rev-vdW-DF2 run on GeS2 (germanium(IV) sulfide) in Pa-3, cubic finished: E_f = -0.1 eV/atom; vs lab value: GeS2 (P21/c): formation enthalpy = -0.431 eV per atom (at 298 K, by fluorine bomb calorimetry)
HSE06+D3 run on S (sulphur) in Cmme, orthorhombic, under 0.5 GPa pressure finished: lowest zone-center optical phonon frequency (negative if imaginary) = 37.16 cm^-1